DFT results

Crystal	Space group	System	Method	V/N [Å³ per atom]	measured
Y2ZnGe3	P-6m2	-	r²SCAN	20.5	-
Ca1 Ge1 Ni1 Si2	I4mm	-	PET-OMat-S (machine-learned potential)	17.0	-
B4P2AsSb	P-4m2	-3% uniaxial strain along [001]	TM	13.2	-
Ge1 Sn9	R3m	-1.5% biaxial strain in the (0001) plane	HSE	33.2	-
La2PdCu	P4/mmm	-	GAM	26.2	-
Ba4 Ge3 O12 Si1	P1	-	rigid-ion Morse (force field)	17.3	-
Rh	P63/mmc	-	r²SCAN+SOC	13.7	Rh (Fm-3m): volume = 13.75 Å³/atom (diffraction)
TaRu2Ag	I-4m2	-	MACE-MPA-0 (machine-learned potential)	15.4	-